Computed values

According to DFT (PBEsol), ordered CsCl₀.₅I₀.₅ [R-3m, rhombohedral] has a hole effective mass m_h* harmonically averaged over directions of 1.589 m_0, a G_VRH of 5.60 GPa, an aggregate Young's modulus Y (VRH) of 14.55 GPa, a C11 of 19.07 GPa and a C12 of 6.93 GPa. At the optB88-vdW level, ordered Cd₀.₅Hg₀.₅S₀.₅Se₀.₅ [P3m1, trigonal] (under biaxial strain of -3% in the (0001) plane, other dimensions fixed) shows a lowest Γ-point phonon frequency excluding acoustic modes (imaginary reported as negative) of 13.03 cm⁻¹. According to DFT (PBE), AlPt₂Fe [P4/mmm, tetragonal] has a largest atomic spin magnetic moment of 2.820 μB. According to r2SCAN meta-GGA, TiSnO₃ [Amm2, orthorhombic] has an effective mass of electrons of 1.11 m_0. At the r2SCAN meta-GGA level, a two-dimensional crystal of Ge₂PtS₃Se₃ (remark: doubtful) shows an ionization energy of 5.77 eV. According to r2SCAN meta-GGA, ordered Sc₀.₅In₀.₅N [P4/mmm, tetragonal] (under uniaxial strain of +1% in the [001] direction) has a calculated energy gap of 0.96 eV. According to r2SCAN+rVV10, Ba4PbZr5O15 [Cmmm] (remark: doubtful) has a hole effective mass m_h* harmonically averaged over directions of 1.361 m_0. According to DFT-LDA, VTi₂HfO₈ [P2, monoclinic] (remark: doubtful) has a DOS within ~0.4 eV of E_F of 0.276 states/eV per atom and a spin polarization near E_F of 78.93 %. According to r2SCAN meta-GGA, In₆Au₄Rb [P-6m2, hexagonal] has a V/N of 23.7 Å3/atom. Experimentally, In6Au4Rb (P-6m2) has a volume of 23.05 Å³/atom (293 K, diffraction). According to rev-vdW-DF2, YGe₂SbTe₅ [P3m1, trigonal] (under uniaxial strain of +1.6% in the [0001] direction) has a lattice parameter a of 4.259 Å, a c-axis lattice parameter of 17.48 Å, a density of 6.009 g/cm³, a mean nearest-neighbor separation of 2.983 Å, a minimum first-shell distance around Te of 2.931 Å and a maximum first-shell bond length around tellurium of 3.277 Å. At the DFT (PBE) level, SrPbSn2O6 [P4/mmm] (remark: doubtful) shows a hole effective mass m_h* harmonically averaged over directions of 1.341 m_0. At the r2SCAN meta-GGA level, SnGe₆Pb [P3m1, trigonal] shows a DOS within ~0.2 eV of E_F of 0.083 states/eV per atom. At the rVV10 level, WTaSe4 [P-3m1] shows a formation energy of -0.58 eV per atom. According to SevenNet-l3i5 (machine-learned potential), GaP (remark: without LO-TO splitting) has a highest phonon wavenumber at q = 0 (without LO–TO splitting) of 290 cm⁻¹. Experimentally, it has a highest zone-centre phonon of 367.3 cm⁻¹ (zinc blende, 300 K, Raman scattering). At the DFT (PBEsol) level, Ni₂Ir₃RuSi₃ [P3m1, trigonal] shows a DOS within ~0.2 eV of E_F of 0.677 states/eV per atom. At the DFT (PBE) level, a two-dimensional crystal of Sb₃GaSe₄Te₂ (ε_biax = +6% in plane) shows a mean nearest-neighbor separation of 2.729 Å, a vertical distance between the top and bottom atoms of 7.170 Å, a minimum first-shell distance around Ga of 2.489 Å and a maximum first-shell bond length around gallium of 3.931 Å.